Formula & Symmetry & Case & Functional & Result & expt. \\
\hline
CoRuGeSi & P4mm & -2% biaxial strain in the (110) plane & MACE-MPA-0 (machine-learned potential) & atomic volume 13 Å³ per atom & - \\
orthorhombic TaSi3C3Sn & Pmm2, No. 25 & same cell size and shape as GeSi3C3Sn & DFT-PBE & density of electronic states g(E) within roughly 0.2 eV on either side of the Fermi level 0.227 states/eV per atom & - \\
orthorhombic ZrTi3V2N6 & Pmm2, No. 25 & (001) in-plane biaxial strain of +0.8% & GFN1-xTB (tight binding) & E(ε) − E(0) 1.901 meV/atom; mean biaxial stress (tension positive) 3.773 GPa & - \\
PAsO4 & Pnma & -0.8% biaxial strain in the (001) plane & PBE+D3(BJ) & lattice parameter along the a axis 8.309 angstrom; b 5.022 angstrom; lattice constant c 7.392 angstrom; volumetric mass density 3.659 g/cm³; average nearest-neighbour interatomic distance 1.593 angstrom; shortest As–X distance (X in the first shell) 1.835 angstrom & PAsO4 (Pnma): a = 8.431, b = 5.023, c = 7.204 Å (diffraction, on the paper's own axes) \\